DFT results

compound	symmetry	system	method	remark	mean atomic volume [Å3/atom]	experimental value
GeSi3C6	Cm, No. 8	under 10 GPa	GFN1-xTB (tight binding)	doubtful: it relaxed to a cell whose proportions differ from the given one's by over 8%	10	-
Sr2CdAgIn2	Cm	-	r²SCAN+SOC	-	28	-
HfZrB2	P4/mmm, No. 123	-	LDA	-	14	-
NbMoCo2	Cmmm	-	r2SCAN	-	13	-
NbWC	P3m1, No. 156	-	BEEF-vdW	-	13	-
AsSeBr	P63mc, No. 186	-	vdW-DF-C09	-	26	-
PtGe2	Pnnm, No. 58	-	HSE06	-	18	volume 17.39 Å³/atom (diffraction)
MgZnSe2	Pna21, No. 33	-	PBEsol	-	24	-